Computed values

## hexagonal NbC (P-6m2)
PBE+SOC results
density of states within about 0.2 eV of the Fermi level: 0.847 states/eV per atom
mean Fermi velocity: 3.535 10⁵ m/s

## NiAs-type SnCu (P63/mmc), at 6 GPa
PBEsol+SOC results
density of states within about 0.2 eV of the Fermi level: 0.290 states/eV per atom
mean Fermi velocity: 11.38 10⁵ m/s

## trigonal MoVC$_2$ (P-3m1)
LDA results
density of states within about 0.2 eV of the Fermi level: 0.712 states/eV per atom
mean Fermi velocity: 3.182 10⁵ m/s

## Nb$_2$AlC MAX phase, (10-10)-plane biaxial strain: -3%
PBEsol results
density of states within about 0.2 eV of the Fermi level: 0.390 states/eV per atom
energy relative to the unstrained cell: 31.41 meV/atom
mean in-plane stress, positive in tension: -11.98 GPa

## hexagonal Nb$_2$VCN$_2$ (P-6m2)
WC results
density of states within about 0.2 eV of the Fermi level: 0.415 states/eV per atom

## hexagonal MoSb (P-6m2)
PBEsol results
density of states within about 0.2 eV of the Fermi level: 0.477 states/eV per atom
mean Fermi velocity: 5.312 10⁵ m/s
shear modulus (Hill average): 79.67 GPa
Young's modulus (Hill average): 204.3 GPa
elastic constant C11: 204.8 GPa
elastic constant C12: 93.67 GPa

## hexagonal Ir$_3$Ni (P-6m2)
PBEsol results
density of states within about 0.2 eV of the Fermi level: 1.378 states/eV per atom
mean Fermi velocity: 3.400 10⁵ m/s
shear modulus (Hill average): 135.3 GPa
Young's modulus (Hill average): 358.8 GPa
elastic constant C11: 586.8 GPa
elastic constant C12: 229.2 GPa

## ZrLi (Pm-3m)
PBE results
density of states within about 0.2 eV of the Fermi level: 1.038 states/eV per atom
mean Fermi velocity: 3.211 10⁵ m/s

## hexagonal CdCuSi (P6$_3$/mmc)
PBE results
density of states within about 0.2 eV of the Fermi level: 0.387 states/eV per atom

## cubic WNbMo$_2$ (Fm-3m)
PBE results
remark: doubtful
density of states within about 0.2 eV of the Fermi level: 0.458 states/eV per atom
mean Fermi velocity: 7.192 10⁵ m/s

## cubic Laves phase HfW$_2$
r2SCAN results
density of states within about 0.2 eV of the Fermi level: 0.366 states/eV per atom

## B2 RuAl (Pm-3m)
r2SCAN results
density of states within about 0.2 eV of the Fermi level: 0.747 states/eV per atom
mean Fermi velocity: 5.860 10⁵ m/s
Drude plasma energy (mean over directions): 8.025 eV
resistivity times mean free path, ρλ (mean over directions): 5.566 10⁻¹⁶ Ω m²

## WC-type NbN, uniaxial strain ∥ [11-20]: -1%
LDA results
density of states within about 0.2 eV of the Fermi level: 0.121 states/eV per atom
Drude plasma energy (mean over directions): 1.827 eV
resistivity times mean free path, ρλ (mean over directions): 50.65 10⁻¹⁶ Ω m²
energy relative to the unstrained cell: 1.918 meV/atom
uniaxial stress, positive in tension: -5.519 GPa
experimental value: NbN (Fm-3m): plasma energy 9.15 eV (film, Drude-Lorentz fit to a published dielectric function)

## tetragonal TiTaW$_2$ (P4mm)
LDA (VWN) results
density of states within about 0.2 eV of the Fermi level: 1.097 states/eV per atom
mean Fermi velocity: 4.454 10⁵ m/s

## A15 V3Si (Pm-3n)
PBE results
density of states within about 0.2 eV of the Fermi level: 1.473 states/eV per atom

## Mo, under +2.25% shear between [110] and [001]
r2SCAN results
density of states within about 0.2 eV of the Fermi level: 0.568 states/eV per atom
mean Fermi velocity: 8.322 10⁵ m/s
Drude plasma energy (mean over directions): 8.710 eV
resistivity times mean free path, ρλ (mean over directions): 6.172 10⁻¹⁶ Ω m²
energy relative to the unstrained cell: 2.704 meV/atom
shear stress: 2.571 GPa
experimental value: Mo (Im-3m): product of resistivity and mean free path 6.2 10⁻¹⁶ Ω m² (film, 295 K, by Fuchs' model, Fuchs-Sondheimer fit of resistivity against thickness); unstrained Mo (Im-3m): plasma energy 7.46 eV (by Drude fit to optical constants)